First-principles data

Compound	Symmetry	Case	measured	Method	Result
cubic tantalum carbide	-	-	C44 = 190 GPa (B1, single crystal, neutron data), Poisson's ratio = 0.24 (experiment of Brown et al. 1966), Debye temperature = 489 K (calorimetric, computed per mole of metal atoms only, low-temperature specific heat)	DFT-PBE	elastic constant C44 184.5 GPa; Poisson's ratio (Hill average) 0.219; longitudinal speed of sound in a polycrystal 6.607 km/s; transverse speed of sound in a polycrystal 3.962 km/s; elastic Debye temperature 585.2 K
yttrium gallium nitride (YGaN2)	P3m1, no. 156	-	-	PET-OMat-S (machine-learned potential)	elastic constant C44 27.42 GPa; Poisson's ratio (Hill average) 0.375; longitudinal speed of sound in a polycrystal 5.674 km/s; transverse speed of sound in a polycrystal 2.536 km/s; elastic Debye temperature 344.1 K
ordered InP0.25As0.75	P3m1, no. 156	-	-	GFN1-xTB (tight binding)	elastic constant C44 12.53 GPa; Poisson's ratio (Hill average) 0.365; Vickers hardness (empirical estimate) 2.527 GPa; longitudinal speed of sound in a polycrystal 3.829 km/s; transverse speed of sound in a polycrystal 1.766 km/s; elastic Debye temperature 195.8 K
tantalum niobium carbide (TaNbC)	P3m1, no. 156	-	-	PET-OMat-S (machine-learned potential)	elastic constant C44 78.74 GPa; Poisson's ratio (Hill average) 0.300; longitudinal speed of sound in a polycrystal 5.632 km/s; transverse speed of sound in a polycrystal 3.011 km/s; elastic Debye temperature 414.1 K
Hf4Sn3	P6/mmm	-	-	PET-OMat-S (machine-learned potential)	elastic constant C44 42.71 GPa
In3As2Sb	I-4m2, no. 119	-	-	PET-MAD-S 1.6 (machine-learned potential)	elastic constant C44 32.16 GPa; Poisson's ratio (Hill average) 0.301; Vickers hardness (empirical estimate) 3.531 GPa; longitudinal speed of sound in a polycrystal 3.831 km/s; transverse speed of sound in a polycrystal 2.045 km/s; elastic Debye temperature 217.7 K
Sc2GaAlO6	R3	on the lattice of Sc2InAlO6	-	SevenNet-0 (machine-learned potential)	elastic constant C44 41.73 GPa; Poisson's ratio (Hill average) 0.289; longitudinal speed of sound in a polycrystal 6.685 km/s; transverse speed of sound in a polycrystal 3.642 km/s; elastic Debye temperature 537.3 K
KSnPBr2	P-6m2, no. 187	-	-	DFT-r2SCAN	elastic constant C44 13.67 GPa; Poisson's ratio (Hill average) 0.323; longitudinal speed of sound in a polycrystal 3.632 km/s; transverse speed of sound in a polycrystal 1.859 km/s; elastic Debye temperature 195.3 K